Computed values

compound	space group	system	functional	remark	atomic volume [Å³ per atom]	experimental value
Mn2RuZnC	P4/mmm	-	PET-OMat-S (machine-learned potential)	not the ground state	12.1	-
Sc4ZrNi5	P4/mmm	-	DFT (PBEsol)	-	15.4	-
gamma-GaSe	-	at 4.5 GPa	vdW-DF3-opt1	-	21.9	GaSe (P63/mmc) at ambient pressure: volume = 24.13 Å³/atom (diffraction)
Pb2Zn3S5	R3m	at 6 GPa	hybrid DFT (HSE06)	-	22.7	-